DFT results

We ran HSE12s on MgV5O12 (magnesium vanadium oxide) (space group C2) and found that its computed band gap is 1.70 eV. When intermetallic LaCo (space group P6_3/mmc) is calculated with LDA (remark: doubtful: the run may have ended in a false, metastable or unconverged electronic or spin state), the volume is 20.7 Å³/atom. We ran LDA on NbS (niobium sulfide) (space group I4_1md) and found that its volume is 14.9 Å³/atom. When NbS (P-6m2) is measured, the volume is 15.55 Å³/atom (diffraction). We ran HSE06 on intermetallic Au3InBi (space group P3m1) (remark: doubtful: it includes the strain energy of another functional's geometry) and found that its formation energy is -0.05 eV/atom. When In4Ga2AlP7 (indium gallium aluminum phosphide) (space group R3m) (uniaxial strain ε = +0.5% along [1-100]) is calculated with r2SCAN, the volume is 23.4 Å³/atom. We ran r2SCAN on Mo3B4 (molybdenum boride) (space group Immm) (using the Cr3B4 cell parameters) and found that its density of states within about 0.2 eV of the Fermi level is 0.321 states/eV per atom. When Ca2Nb2O7 (calcium niobium oxide) (space group C2/m) is calculated with r2SCAN, the volume is 16.1 Å³/atom. Experiment gives Ca2Nb2O7 (Pna21) a volume of 12.73 Å³/atom (293 K, diffraction). We ran r2SCAN on H4MnO2Cl2 (space group C2/m) ([001] axis strained by +3%, remaining dimensions unchanged) (remark: not the ground state) and found that its largest spin moment on one atom is 4.562 μB, its energy relative to the unstrained cell is 1.192 meV/atom and its uniaxial stress, positive in tension is 1.374 GPa. We ran PBEsol on LuAlH4F2 (space group I4/mmm) and found that its formation energy is -1.31 eV/atom. When RbPbP (rubidium lead phosphide) (space group P6_3mc) (using the RbPbAs cell parameters) is calculated with HSE06, the mean electron effective mass is 0.36 m_e. We ran MACE-MPA-0 (machine-learned potential) on TiNi2B4 (titanium nickel boride) (space group Immm) and found that its bulk modulus is 239 GPa. We ran HSE06 on MnMoO4 (manganese molybdenum oxide) (space group C2/c) (remark: not the ground state; doubtful: it includes the strain energy of another functional's geometry) and found that its formation energy is -1.94 eV/atom. Measurements on MnMoO4 (C2/m) find a formation enthalpy of -284.8 kcal/mol, or -2.058 eV/atom (298 K, solution calorimetry). We ran r2SCAN on Sr3MoO6 (strontium molybdenum oxide) (space group C2/m) (pressurized to 5 GPa) and found that its volume is 14.3 Å³/atom. We ran PBEsol on Sn2VTe4 (space group P-1) and found that its net magnetic moment is 0.00 μB/atom. We ran HSE06 on KTlMnSnI6 (space group R3) and found that its net magnetic moment is 0.50 μB/atom. When Mg2GaAl3O8 (magnesium gallium aluminum oxide) (space group R3m) is calculated with DD-RSH-CAM, the computed smallest direct gap is 7.504 eV. We ran PET-OMat-S (machine-learned potential) on LaNiRuSi2 (lanthanum nickel ruthenium silicide) (space group P4/nmm) and found that its shear modulus (Hill average) is 59.46 GPa, its Young's modulus (Hill average) is 153.8 GPa, its elastic constant C11 is 210.6 GPa, its elastic constant C12 is 82.87 GPa, its elastic constant C13 is 91.61 GPa and its elastic constant C33 is 168.0 GPa. We ran PET-OMat-S (machine-learned potential) on intermetallic Hf3TiCu2 (space group Amm2) and found that its shear modulus (Hill average) is 49.42 GPa, its Young's modulus (Hill average) is 129.5 GPa, its Poisson's ratio (Hill average) is 0.310, its longitudinal speed of sound in a polycrystal is 4.046 km/s, its transverse speed of sound in a polycrystal is 2.123 km/s and its elastic Debye temperature is 270.1 K. We ran HSE06 on Ruddlesden-Popper Sr2SnO4 (space group I4/mmm) (at 3 GPa) and found that its computed smallest direct gap is 5.136 eV and its hole mass (harmonic mean over directions) is 1.348 m_e. Measurements on Sr2SnO4 (Cmce) at ambient pressure find an optical gap of 4.6 eV (roughly, at an unstated temperature, by optical absorption). When SnC2N4 (space group Pn-3m) is calculated with PBEsol (remark: doubtful), the hole mass (harmonic mean over directions) is 1.922 m_e. We ran rMS-RPBEl on intermetallic Y2Pt2In (space group P4/mbm) (remark: doubtful) and found that its density of states within about 0.2 eV of the Fermi level is 0.553 states/eV per atom. When AsS2 (space group Pa-3) is calculated with LDA (remark: doubtful: it includes the strain energy of another functional's geometry), the formation energy is 0.07 eV/atom. We ran r2SCAN on Pd5Ge (palladium germanide) (space group Cmme) and found that its volume is 14.8 Å³/atom. We ran MS2 on Ag3Ni2F7 (silver nickel fluoride) (space group I4/mmm) (pressurized to 16 GPa) and found that its net magnetic moment is 0.33 μB/atom.